Compound, Space group, Method, Remark, ΔH_f [eV per atom], lab value
Cu2CdSnS2Se2, C2, r2SCAN-L, -, -0.5, -
TiPtSSe₃, "P3m1, no. 156", r2SCAN+D3(BJ), -, -0.9, -
GaAsSiO, "P4/nmm, no. 129", PBEsol, -, -0.5, -
LaZrPt₂Ge₂, "P3̄m1, no. 164", r²SCAN, -, -1.1, -
In2Ga5P3Bi4, R3m, LDA, doubtful: it includes the strain energy of another functional's geometry, -0.1, -
NiAg₇, "Fm3̄m, no. 225", OFR2, -, 0.1, -
Ta2Nb2VN5, P3m1, rSCAN, doubtful: it includes the strain energy of another functional's geometry, -1.4, -
Fr4Br3I, Cmmm, r2SCAN+SOC, -, -2.0, -
Mg2Cd2Zn2TeSe5, Pm, PBEsol, -, -0.7, -
AuCu₂In, "P4/mmm, no. 123", HSE06, doubtful: it includes the strain energy of another functional's geometry, -0.1, -
HfZnNiAl, "P6₃mc, no. 186", HSE06, -, -0.5, -
ZrNi5, Cmmm, PET-OMat-S (machine-learned potential), -, -0.3, "ZrNi5 (F-43m): formation enthalpy = -209.9 kJ/mol, or -0.3625 eV/atom (powder, calorimetry)"
ScRhGa5, P4/mmm, WC, -, -0.6, -
NbAsP, C2/m, AM05, -, -0.7, -
HfNbP2, R3m, SCAN, -, -1.1, -
HfZrC, "Pmn2₁, no. 31", PBEsol, -, -0.6, -
LuAlWO₆, "P312, no. 149", PBEsol, -, -2.9, -
Ti₃Ni, "Pm3̄n, no. 223", LDA, -, -0.2, -
Cd₇S₃SeTe₃, "R3m, no. 160", r2SCAN+D4, doubtful: it includes the strain energy of another functional's geometry, -0.7, -
Ba₂Cu₂Cd₂S₅, "C2/m, no. 12", SG4, -, -1.0, -
CsNaCdSnS₄, "I4̄, no. 82", SCAN, -, -1.0, -
Sn₃Te₂I₂, "C2/m, no. 12", AM05, doubtful: it includes the strain energy of another functional's geometry, -0.4, -
PbCdSe₂, "R3m, no. 160", MS-PBEl, doubtful: it includes the strain energy of another functional's geometry, -0.5, -
RhAsTe, "Pmn2₁, no. 31", LAK, doubtful: it includes the strain energy of another functional's geometry, -0.5, -